Ti2V2C3N (R-3m) by hybrid DFT (HSE06) → density of states N(E) averaged over approximately E_F ± 0.2 eV 0.315 states/eV per atom, G_Hill 230.6 GPa, Young's modulus (Voigt–Reuss–Hill average) 557.6 GPa, elastic stiffness constant C11 620.8 GPa, elastic stiffness constant C12 141.8 GPa, elastic stiffness constant C13 187.8 GPa [measured: Ti2V2C3N (alloy, Fm-3m): Young's modulus 450 GPa (sound velocity)]
LaFe₂CoC (P4/mmm) by r2SCAN+SOC → density of states N(E) averaged over approximately E_F ± 0.2 eV 0.704 states/eV per atom, maximum atom-resolved spin moment 2.627 μ_B, magnitude of the largest atomic orbital magnetic moment 0.085 μ_B
NbC (F-43m) by TPSS → density of states N(E) averaged over approximately E_F ± 0.2 eV 0.471 states/eV per atom, mean Fermi speed 5.601 10⁵ m/s
Zr6GeSi (P-6m2) by optB88-vdW → density of states N(E) averaged over approximately E_F ± 0.2 eV 0.725 states/eV per atom